compound, space group, system, functional, result, experiment
Al3AsInSb3, "P3m1, No. 156", -, SCAN+rVV10, hole effective mass (harmonic mean over directions) 0.173 mₑ, -
NiAl, P213, -, MS2, electronic DOS in a window of about ±0.2 eV centered on the Fermi energy 0.339 states/eV per atom, -
RuPd4NiSi3, Amm2, -, DFT-HSE06, formation energy -0.71 eV per atom, -
Hg4SeTe4Zn, "Cm, No. 8", -, DFT-r2SCAN, softest optical mode frequency at q = 0 (negative if unstable) 17.93 1/cm, -
InPaRu2, "Fm-3m, No. 225", -1.6% (001) biaxial strain, PET-MAD-S 1.6 (machine-learned potential), "strain energy 2.864 meV per atom; average in-plane normal stress (+ tensile, − compressive) -1.204 GPa", -
Na5CuN2, I4/mmm, +0.5% uniaxial strain along [001], mBEEF, mean atomic volume 22.6 A^3/atom, -
BeCdHgTe3, "I4mm, No. 107", external pressure of 1 GPa, DFT-HSE06, electronic DOS in a window of about ±0.2 eV centered on the Fermi energy 0.296 states/eV per atom, -
LaNiO3, R-3c, +2.4% uniaxial strain along [1-100], DFT-r2SCAN, mean atomic volume 11.2 A^3/atom, unstrained LaNiO3 (R-3c): volume 11.25 Å³/atom (diffraction)